DFT results

orthorhombic InB3N3As (space group Pmm2, orthorhombic), pressure: 1 GPa by LDA → volume 16.4 Å³ per atom
tetragonal NiW (space group P4/mmm, tetragonal) by PET-OMat-S (machine-learned potential) → volume 13.4 Å³ per atom
fluorite-type CoSi2 (space group Fm-3m, cubic), pressure: 5 GPa by PET-OMat-S (machine-learned potential) → volume 12.5 Å³ per atom; vs experiment: CoSi2 (Fm-3m) at ambient pressure: volume = 12.87 Å³/atom (diffraction)
ErCd (space group Pm-3m) by LDA → volume 24.1 Å³ per atom
monoclinic Mn4FeVO8 (space group C2/m, monoclinic) by PBE+U → volume 12.0 Å³ per atom
tetragonal Cd2CrMoO8 (space group I-4m2, tetragonal) by MACE-MPA-0 (machine-learned potential) → volume 14.4 Å³ per atom
monoclinic ordered Si2.5Ge0.5N4 (space group Pm, monoclinic) by SevenNet-l3i5+D3(BJ) (machine-learned potential) → volume 10.7 Å³ per atom
LaTiTaO6 (space group Pna21) by GGA-PBE → volume 12.8 Å³ per atom
Pb2Mg2SeTe3 (space group Pmmm) by r²SCAN → volume 29.7 Å³ per atom
hexagonal ordered MoS1.5Se0.5 (space group P-6m2, hexagonal) by optB88-vdW → volume 19.0 Å³ per atom
delta′-Ti2N (space group I4_1/amd, tetragonal), -0.8% (001) biaxial strain by PET-MAD-S 1.6 (machine-learned potential) → volume 12.4 Å³ per atom; vs experiment: unstrained Ti2N (I41/amd): volume = 12.58 Å³/atom (diffraction)
AgReO4 scheelite by PET-MAD-S 1.6 (machine-learned potential) → volume 14.0 Å³ per atom; vs experiment: volume = 14.18 Å³/atom (297 K, diffraction)
monoclinic ordered Sn0.75Ge0.25O (space group Cm, monoclinic), pressure: 1 GPa by rVV10 → volume 17.2 Å³ per atom
rhombohedral Ba2LaTaO6 (space group R-3, rhombohedral) by PET-OMAD-S (machine-learned potential) → volume 16.1 Å³ per atom
PdAg3Au2Sn2 (space group Pm), +0.5% biaxial strain in the (010) plane by PET-OMat-S (machine-learned potential) → volume 19.0 Å³ per atom
tetragonal Ba2FeTaO6 (space group P4/mmm, tetragonal), uniaxially strained by -4.5% along [110] by CHGNet 0.3.0 (machine-learned potential) (remark: not the ground state) → volume 13.7 Å³ per atom
FeCr2Se4 (space group C2/m), +1.5% biaxial strain in the (010) plane by r²SCAN → volume 16.3 Å³ per atom
ZrAlB4 (space group Pmmm) by PET-MAD-S 1.6 (machine-learned potential) → volume 9.7 Å³ per atom
trigonal PbSi7C8 (space group P3m1, trigonal), pressure: 20 GPa by GFN1-xTB (tight binding) → volume 10.9 Å³ per atom
orthorhombic SiC (space group Imm2, orthorhombic) by MACE-MPA-0 (machine-learned potential) (remark: doubtful: it relaxed to a cell whose proportions differ from the given one's by over 8%) → volume 11.0 Å³ per atom; vs experiment: SiC (R3m): volume = 10.33 Å³/atom (diffraction)
monoclinic HfSnSe3Te (space group Cm, monoclinic) by PBE+D3(BJ) → volume 26.8 Å³ per atom
tetragonal Ta3Ga2 (space group P4/mbm, tetragonal), +2% (110) biaxial strain by PET-OMat-S (machine-learned potential) → volume 17.2 Å³ per atom
ThTc2Si2 (space group I4/mmm), -1.6% biaxial strain in the (001) plane by GGA-PBEsol → volume 17.2 Å³ per atom
TiCoCu2Al8 (space group P422) by SevenNet-0 (machine-learned potential) → volume 15.1 Å³ per atom